Task: estimate the HSE06 result for neutral $\mathrm{Va_{Cd}}$ (site 3 of 3) in Cd$_{3}$ZnS$_{2}$Te$_{2}$ (space group P3m1) (32-atom supercell) (remark: doubtful: the moment doesn't fit the electron count, so bands are partly filled on this k-mesh).
Answer: computed largest spacing between adjacent energy levels near the Fermi level 1.192 eV, computed HOMO-LUMO gap 0.000 eV, cell spin magnetic moment 0.999 μ_B and largest local magnetic moment (spin contribution) 0.150 μ_B

Q: What does PBEsol give for $\mathrm{Ni_{V}}$ (next to 3 C and 3 N) in Zr$_{4}$V$_{2}$C$_{3}$N$_{3}$ (space group P3m1) (on 1 of 6 sublattice sites)?
A: The N(E) within ~0.4 eV of E$_{F}$ is 0.378 states/eV per atom, the cell spin magnetic moment is 0.000 μ_B and the largest local magnetic moment (spin contribution) is 0.000 μ_B.

Task: estimate the HSE06 result for PtTeSeS3 (space group P-1) (remark: doubtful: it includes the strain energy of another functional's geometry).
Answer: mixing energy relative to PtTeSe$_{4}$ and PtTeS$_{4}$ in the C2/m structure -1.556 meV/atom

Task: estimate the r²SCAN+D3(BJ)-ATM result for a (11-20)-oriented surface of CaHfO$_{3}$ (calcium hafnate) (space group R-3) (8.3 Å slab).
Answer: conduction band minimum below the vacuum level 1.98 eV

Task: estimate the BLYP result for Ti$_{4}$Fe$_{2}$Ir$_{4}$Pd$_{2}$ZnGa$_{3}$ (space group Fmm2).
Answer: N(E) within ~0.4 eV of E$_{F}$ 0.420 states/eV per atom, spin polarization around the Fermi energy 8.59 % and largest local magnetic moment (spin contribution) 0.662 μ_B

Q: What does LDA give for neutral $\mathrm{Va_{Te}}$ (site 1 of 2) in La$_{8}$Ge$_{3}$AsTe$_{4}$ (space group R-3m) (supercell size: 32 atoms, reference: pure elements) (remark: doubtful: it includes the strain energy of another functional's geometry)?
A: The formation energy E$_{f}$ is 4.45 eV.

Q: What does PBEsol give for a (100)-oriented surface of AuAg intermetallic (space group Pmma) (11.9 Å slab)?
A: The work function φ is 4.97 eV.

Q: What does HISS give for Pt$_{3}$Ag$_{2}$Cu$_{2}$ intermetallic (space group C2/m)?
A: The computed E$_{g}$ is 0.00 eV.

Q: What does PBEsol give for the vanadium tungsten silicide VW$_{2}$Si$_{6}$ (space group I4/mmm) (remark: without LO-TO splitting)?
A: The highest optical phonon frequency at Γ is 437 cm-1.

Task: estimate the r²SCAN+rVV10 result for Na substituting for Hf (13-fold site) in Hf3Te2 (space group I4/mmm) (1 in 15).
Answer: energy of substitution 1.48 eV

Task: estimate the r2SCAN result for a neutral Cu interstitial in SrVZnF6 (space group P312) (27-atom cell).
Answer: largest displacement of a host atom 1.931 angstrom

Task: estimate the HSE12+SOC result for a (11-20)-oriented surface of niobium vanadium nitride Nb$_{3}$VN$_{4}$ (space group P3m1) (7.8 Å slab).
Answer: work function φ 3.82 eV

Q: What does HSE06 give for a (11-20)-oriented surface of magnesium zinc telluride MgZn$_{3}$Te$_{4}$ (space group P3m1) (8.7 Å slab)?
A: The ionization potential (IP) is 6.03 eV.

Q: What does r²SCAN+SOC give for Pd3AgTe (space group P21/m) (remark: doubtful: it includes the strain energy of another functional's geometry)?
A: The E$_{form}$ is -0.20 eV atom⁻¹.

Q: What does r2SCAN give for a (11-20)-oriented surface of potassium zirconium telluride KZrTe$_{2}$ (space group R3m) (6.1 Å slab)?
A: The average nearest-neighbour interatomic distance is 3.009 angstrom, the distance between the top and bottom atomic planes of the slab is 5.255 angstrom and the separation of the closest pair of atoms is 2.816 angstrom.

Task: estimate the r2SCAN result for a (110)-oriented surface of Ti$_{2}$CrIr intermetallic (space group Fm-3m) (6.4 Å slab).
Answer: computed E$_{g}$ 0.00 eV

Q: What does PBEsol give for a (100)-oriented surface of Mn$_{2}$Fe$_{5}$ intermetallic (space group P-1) (8.7 Å slab)?
A: The N(E) within ~0.2 eV of E$_{F}$ is 1.261 states/eV per atom, the spin polarization around the Fermi energy is 25.46 % and the largest local magnetic moment (spin contribution) is 3.247 μ_B.

Q: What does r²SCAN+rVV10 give for orthorhombic perovskite potassium manganese fluoride (space group Pnma) (remark: not the ground state)?
A: The largest local magnetic moment (spin contribution) is 4.426 μ_B.
In the lab, KMnF3 (Pnma) shows an ordered moment of 4.8 μB (for Mn, give or take 0.2, at 10 K, by neutron diffraction, on a powder).

Task: estimate the LDA+U result for O substituting for F in SrMnF6 (space group R-3m) (1 in 24) (remark: doubtful).
Answer: computed largest spacing between adjacent energy levels near the Fermi level 1.536 eV and computed HOMO-LUMO gap 0.534 eV

Task: estimate the HSE06 result for BiO2 (space group P-1).
Answer: computed largest spacing between adjacent energy levels near the Fermi level 2.351 eV and computed HOMO-LUMO gap 2.351 eV
In experiments on BiO2 (C2/c), the band gap is 2.0 eV (powder).

Q: What does HSE06 give for Hf$_{2}$Ti$_{2}$Al$_{3}$ intermetallic (space group Cmmm)?
A: The N(E) within ~0.4 eV of E$_{F}$ is 0.407 states/eV per atom.

Q: What does r2SCAN give for the (10-10) surface of Sc4Rh2CoPd (space group R-3m) (3.9 Å film)?
A: The work function φ is 2.99 eV.

Task: estimate the PBEsol result for a sheet of AsP (remark: doubtful).
Answer: conduction band minimum below the vacuum level 4.27 eV

Q: What does PBEsol give for $\mathrm{Sc_{Hf}}$ in half-Heusler HfRhAs (on 1 of 8 sublattice sites)?
A: The energy of substitution is 0.11 eV.

Task: estimate the r²SCAN+rVV10 result for Cd substituting for Al in Ga5AlP2Sb4 (space group P3m1) (1 in 4) (remark: doubtful: the moment doesn't fit the electron count, so bands are partly filled on this k-mesh).
Answer: cell spin magnetic moment 0.778 μ_B and largest local magnetic moment (spin contribution) 0.081 μ_B

Q: What does PBEsol give for neutral $\mathrm{Sb_{S}}$ (3-fold site) in a sheet of Sb$_{2}$S$_{3}$ (antimony sulfide) (30-atom supercell)?
A: The separation of the outermost nuclei along the surface normal is 5.496 angstrom, the mean outward displacement of first-shell atoms from the defect site is -0.026 angstrom and the largest displacement of a host atom is 0.142 angstrom.

Q: What does HSE06 give for a (110)-oriented surface of ThCl$_{4}$ (thorium tetrachloride) (space group I4$_{1}$/a) (9.1 Å slab)?
A: The computed smallest valence-to-conduction band gap at the same k-point is 5.679 eV.

Task: estimate the LDA result for neutral $\mathrm{Ge_{Si}}$ (4-fold site) in La$_{2}$Ni$_{4}$GeSi$_{3}$ (space group P-4m2) (30-atom supercell).
Answer: N(E) within ~0.4 eV of E$_{F}$ 0.641 states/eV per atom

Task: estimate the PBEsol result for $\mathrm{Mn_{Mo}}$ in VMoO$_{5}$ (vanadyl molybdate) (space group P4/n) (on 1 of 4 sublattice sites).
Answer: length of lattice vector a 6.643 angstrom, unit-cell edge length c 4.270 angstrom, average nearest-neighbor distance at the 4-coordinate dopant site 1.776 angstrom and per-atom volume change ΔV/V$_{0}$ -1.844 %

Task: estimate the r2SCAN result for a (110) slab of Ba$_{2}$ZnIn intermetallic (approx. thickness 14 Å, Sr instead of the outermost Ba).
Answer: work function φ 2.95 eV

Q: What does HSE06 give for CaRhSb2 (space group R3m)?
A: The N(E) within ~0.2 eV of E$_{F}$ is 0.301 states/eV per atom and the avg. Fermi velocity v$_{F}$ is 6.624 10⁵ m/s.

Task: estimate the SOGGA result for a (11-20)-oriented surface of Ru$_{2}$CoAl$_{3}$ intermetallic (space group P-3m1) (10.4 Å slab) (remark: doubtful: it includes the strain energy of another functional's geometry).
Answer: specific surface energy 2.71 J/m²